formula; symmetry; functional; longitudinal speed of sound [km/s]; transverse speed of sound [km/s]; Debye temperature [K]; experiment
B2 CuZn; -; vdW-DF3-opt2; 4.44; 1.94; 244; Debye temperature = 291 K (calorimetric, specific heat below 4.2 K)
rutile chromium dioxide; -; r²SCAN+rVV10; 9.23; 4.96; 766; -
beta-pyrochlore CsOs2O6; -; optB86b-vdW; 5.78; 3.36; 452; Debye temperature = 232 K (β-pyrochlore)
orpiment (As2S3); P21/c; MS2; 2.70; 1.62; 148; As2S3 (amorphous): longitudinal speed of sound = 2.6 km/s (298 K), transverse speed of sound = 1.49 km/s (290 K), Debye temperature = 165 K (low-temperature limit)
chalcopyrite zinc germanium arsenide; I-42d; PBE; 4.63; 2.70; 309; transverse speed of sound = 2.73 km/s, Debye temperature = 263 K (from elastic constants)
YNiGe3; Cmmm; r²SCAN+D3; 5.47; 3.22; 407; Debye temperature = 236 K (from the heat capacity, on a single crystal)
rocksalt lead sulfide; -; optB86b-vdW; 3.65; 2.06; 220; longitudinal speed of sound = 3460 m/s (NaCl type), transverse speed of sound = 1910 m/s (NaCl type), Debye temperature = 229 K (rock salt, 300 K)
LiAlO2; P41212; rev-vdW-DF2; 7.97; 4.45; 669; LiAlO2 (phase not stated): Debye temperature = 676 K (calorimetric, low-temperature heat capacity)
DyCuGe; P6_3mc; revTPSS; 4.56; 2.70; 335; -
B2 TiFe; -; revTPSS; 7.30; 4.11; 582; Debye temperature = 529 K (CsCl type, Mossbauer lattice temperature from 78-295 K slope, bare Fe atom mass assumed, 57Fe Mossbauer recoil-free fraction)
L12 ZrRh3; Pm-3m; PBE; 5.81; 3.24; 428; Debye temperature = 436 K (calorimetric)
Cd2Re2O7; Fd-3m; revPBE+D3; 5.49; 2.89; 415; Debye temperature = 458 K